Calculated properties

Calculations on BaLa₂Cd in P4mm, No. 99 with r²SCAN+SOC yield a computed E_g of 0.00 eV.

With MACE-MPA-0 (machine-learned potential), we obtain for In4GaP3As2 in R3m (+3% uniaxial strain along [11-20]) a minimum optical phonon frequency ω_min at the Γ point (imaginary modes negative) of 33.64 cm⁻¹.

Calculations on BaAg2SiTe4 in I222 with mTASK yield a m_e* of 0.38 m_e.

Calculations on NiCo₂Ge₂ in P3m1, No. 156 with HSE03 (remark: without LO-TO splitting) yield an ω_max(Γ) of 361 cm⁻¹.

Calculations on Ir₄Pd₂InGa₅ in I4/mmm, No. 139 with PET-OMAD-S (machine-learned potential) yield a transverse elastic wave velocity in the polycrystal of 1.947 km/s and a Debye temperature derived from elastic moduli of 268.0 K.

Calculations on manganese monoxide in Cmc2₁, No. 36 (-3% biaxial strain in the (001) plane) with PBEsol+SOC yield a maximum site-projected spin moment of 4.112 μB and a largest magnitude of the atomic orbital moment μ_L of 0.001 μB. In experiments on unstrained MnO (rock-salt, Fm-3m), the ordered moment is 4.7 μB (for Mn).

Calculations on NbNi₂Al in P6₃/mmc, No. 194 with WC yield a ΔH_f of -0.48 eV/atom.

Calculations on CaPdBr₅ in C2/c, No. 15 with vdW-DF2 (remark: doubtful: it relaxed to a cell whose proportions differ from the given one's by over 8%) yield a density of electronic states g(E) within roughly 0.4 eV on either side of the Fermi level of 0.263 states/eV per atom.

With DFT-HSE06, we obtain for AuLiCuPSe₄ in I-4, No. 82 (+1% uniaxial strain along [001]) a computed E_g of 1.42 eV.

Calculations on V5Cu in Cmmm with DFT-PBEsol yield a Debye temperature derived from elastic moduli of 412.4 K.

Calculations on lutetium(III) sulfide in Fddd, No. 70 (on the lattice of Y2S3) with HISS yield a computed lowest direct band-gap energy E_dir of 3.306 eV.

Calculations on Ca4TeSI2 in P2/m with DFT-HSE06 (remark: without LO-TO splitting) yield an ω_max(Γ) of 262 cm⁻¹.

Calculations on Li₂MgSnSe₂Te₂ in C2, No. 5 with PET-OMat-S (machine-learned potential) yield a minimum optical phonon frequency ω_min at the Γ point (imaginary modes negative) of 52.70 cm⁻¹.

Calculations on CaZrIr2 in P4/mmm with HSE12 (remark: without LO-TO splitting) yield an ω_max(Γ) of 271 cm⁻¹.

With DFT-r2SCAN, we obtain for Sr₂Ga₂Al₂TeS₇ in Cm, No. 8 (-2.4% uniaxial strain along [100]) a volume of 24.6 Å3/atom.

With DFT-r2SCAN, we obtain for WVGe₂Si₂ in Amm2, No. 38 a density of electronic states g(E) within roughly 0.2 eV on either side of the Fermi level of 0.329 states/eV per atom, a direction-averaged Drude plasma frequency of 3.790 eV and a direction-averaged ρλ of 17.09 10⁻¹⁶ Ω m².

With rVV10, we obtain for CrSiTe3 in R-3 (+2.4% uniaxial strain along [1-100]) (remark: without LO-TO splitting) an ω_max(Γ) of 483 cm⁻¹. In experiments on unstrained CrSiTe3 (R-3), the highest zone-centre phonon is 518.4 cm⁻¹ (single crystal, high-resolution Raman).

Calculations on In₂B₂AsP₃ in P3m1, No. 156 with PET-OMAD-S (machine-learned potential) (remark: without LO-TO splitting) yield an ω_max(Γ) of 803 cm⁻¹.

With EAM (force field), we obtain for TiCu2Al in Fm-3m (remark: without LO-TO splitting) an ω_max(Γ) of 244 cm⁻¹.

Calculations on Zn₆S₃Te₂Se in C2, No. 5 with DSH yield a computed E_g of 2.55 eV.

Calculations on HfWAu8 in Cmmm with DFT-PBEsol (remark: without LO-TO splitting) yield an ω_max(Γ) of 170 cm⁻¹.

With DFT-r2SCAN, we obtain for MgBeZn₄S₆ in P3m1, No. 156 a minimum optical phonon frequency ω_min at the Γ point (imaginary modes negative) of 42.07 cm⁻¹, an isotropic average of the lattice thermal conductivity tensor at 300 K of 11.53 W/m-K, a 300 K lattice thermal conductivity (LTC) transverse to the c axis of 13.22 W/m-K and a direction-averaged lattice contribution to the thermal conductivity at 300 K with every element isotopically pure of 12.13 W/m-K.

With DFT-PBEsol, we obtain for SrCu4In in F-43m a ΔH_f of -0.08 eV/atom.

With WC, we obtain for K2Na2OSe in P4mm (-0.8% biaxial strain in the (100) plane) a computed E_g of 1.78 eV.